Ag2MnGe2O6 (Fdd2) by PBE+U => mean atomic volume 15.8 Å^3/atom
CsGaO2 (Fd-3m), at 15 GPa by r²SCAN => mean atomic volume 16.5 Å^3/atom
GeSi2 (No. 164) by GGA-PBEsol => mean atomic volume 20.9 Å^3/atom
CrNiNaF6 (No. 102) by PBE+U => mean atomic volume 12.4 Å^3/atom
TiNbN2 (I41/amd) by GGA-PBEsol => mean atomic volume 10.0 Å^3/atom
ScBAl2N4 (No. 111) by GGA-PBEsol => mean atomic volume 10.1 Å^3/atom
Pb4SeTe3 (P3m1) by PET-OMAD-S (machine-learned potential) (remark: doubtful) => mean atomic volume 39.8 Å^3/atom
NiNbSi2 (No. 119) by PET-OMat-S (machine-learned potential) => mean atomic volume 13.6 Å^3/atom
W2SeTe3 (No. 156) by rev-vdW-DF2 => mean atomic volume 24.2 Å^3/atom
AlGa3O6 (No. 146), -1.5% biaxial strain parallel to (0001) by GGA-PBE => mean atomic volume 9.6 Å^3/atom
B2 AgMg (No. 221) by PBE+D2 => mean atomic volume 18.9 Å^3/atom [observed: volume 17.64 Å³/atom (diffraction)]
NbZr2Hf2N5 (No. 139) by GGA-PBE => mean atomic volume 11.7 Å^3/atom